DFT results

[HSE06] cubic ordered MgSe₀.₇₅S₀.₂₅ (Pm3̄m), Cl-for-S substitution, sublattice concentration 1/4: theoretical max. energy gap near EF = 2.762 eV, theoretical HOMO-LUMO gap = 0.000 eV
[PBE] rhombohedral ordered In₀.₂₅Al₀.₇₅As (R3m): theoretical max. energy gap near EF = 0.769 eV, theoretical HOMO-LUMO gap = 0.769 eV
[HSE06@PBE] Mg2SnSiN4 (I-4), Zn substituting for Mg (site 1 of 2), 1 in 8: theoretical max. energy gap near EF = 3.268 eV, theoretical HOMO-LUMO gap = 3.268 eV
[PBE+D3(BJ)] w-AlN, Ge-for-Al substitution, -0.5% biaxial strain in the (0001) plane, 1/18 doping: theoretical max. energy gap near EF = 3.500 eV, theoretical HOMO-LUMO gap = 0.000 eV [measured: undoped AlN (2H, P63mc): band gap 6.2 eV (300 K)]
[r2SCAN+rVV10] Ga2Al3Sb5 (Cm), Sn substituting for Sb (site 1 of 5), 1 in 15: theoretical max. energy gap near EF = 0.541 eV, theoretical HOMO-LUMO gap = 0.000 eV
[r²SCAN] tetragonal GaO₆SbSr₂ (P4/mbm): theoretical max. energy gap near EF = 1.385 eV, theoretical HOMO-LUMO gap = 1.385 eV [measured: GaO6SbSr2 (I4/m): band gap 3.52 eV (powder, 295 K, diffuse reflectance)]
[PBEsol] antifluorite K2PtCl6 (Fm-3m): theoretical max. energy gap near EF = 1.695 eV, theoretical HOMO-LUMO gap = 1.695 eV
[PBE0@PBE] RbKAs2F12 (P-1): theoretical max. energy gap near EF = 8.611 eV, theoretical HOMO-LUMO gap = 8.611 eV
[HSE06] orthorhombic BN (Fmm2), neutral B vacancy, supercell of 24 atoms: theoretical max. energy gap near EF = 1.811 eV, theoretical HOMO-LUMO gap = 0.000 eV, net μ_spin per cell = 2.999 Bohr magnetons, largest local magnetic moment (spin contribution) = 0.618 Bohr magnetons [measured: undoped BN (hexagonal, P63/mmc): band gap 5.97 eV (bulk)]
[LDA] tetragonal N₄PbSi₂ (I4̄2d), Al-for-Pb substitution, sublattice concentration 1/4: theoretical max. energy gap near EF = 1.029 eV, theoretical HOMO-LUMO gap = 0.000 eV
[r²SCAN] monoclinic ordered In₀.₂₅Al₀.₇₅N (Cm), neutral H interstitial, supercell of 32 atoms: theoretical max. energy gap near EF = 2.580 eV, theoretical HOMO-LUMO gap = 0.000 eV
[PBEsol] SnGe3Si2N8 (Pm), neutral Ge vacancy (site 3 of 3), 28-atom cell: theoretical max. energy gap near EF = 1.442 eV, theoretical HOMO-LUMO gap = 0.000 eV
[PBEsol+D3] rhombohedral CdMgO₆Zn₄ (R3), neutral Zn vacancy (site 1 of 2), supercell of 24 atoms (remark: doubtful: the moment doesn't fit the electron count, so bands are partly filled on this k-mesh): theoretical max. energy gap near EF = 1.175 eV, theoretical HOMO-LUMO gap = 0.000 eV
[PBE0] TaNbO5 (P1), V substituting for Ta (site 3 of 3), 1 in 6: theoretical max. energy gap near EF = 4.635 eV, theoretical HOMO-LUMO gap = 4.635 eV
[HSE06] tetragonal InN₄Sc₂Y (I4/mmm), neutral N vacancy (next to 1 In, 4 Sc and 1 Y), supercell of 32 atoms: theoretical max. energy gap near EF = 0.930 eV, theoretical HOMO-LUMO gap = 0.000 eV
[PBE] trigonal Al₂GaSb₃ (P3m1), neutral Al vacancy (site 1 of 2), supercell of 24 atoms: theoretical max. energy gap near EF = 0.426 eV, theoretical HOMO-LUMO gap = 0.000 eV